InPO2S2 [P1] was studied in GGA-PBEsol, where its electron band mass equals 0.52 m₀.
Within GGA-PBEsol, CuAl7 [Pmmm] is found to have an average volume per atom of 15.4 Å3/atom.
Au2ZnSiS2Se2 [C2] was studied in GGA-PBEsol, where its lowest zone-center optical phonon frequency (negative if imaginary) equals 40.23 cm-1.
AlSb [F-43m] (+1.6% biaxial strain in the (110) plane) was studied in GGA-PBEsol, where its average volume per atom equals 30.0 Å3/atom. Measurements on unstrained AlSb (F-43m) find a volume of 28.86 Å³/atom (diffraction).
ordered Ta0.75Nb0.25CoGe [P-43m] was studied in r²SCAN, where its average volume per atom equals 15.2 Å3/atom.
sodium strontium silver chloride (NaSr2AgCl6) [R3] was studied in GGA-PBEsol, where its ε(0) equals 6.9.
ZrAgGe2 [P4/nmm] was studied in SevenNet-l3i5 (machine-learned potential), where its formation energy equals -0.42 eV/atom.
C16 Zr2Ni [I4/mcm] (+1.5% strain applied along the [110] axis) was studied in PBEsol+DMFT, where its largest screened d-shell local moment in the paramagnetic phase equals 0.037 μ_B, its highest instantaneous on-site magnetic moment of the d electrons equals 1.038 μ_B and its ratio of the quasiparticle effective mass to the band mass equals 1.049.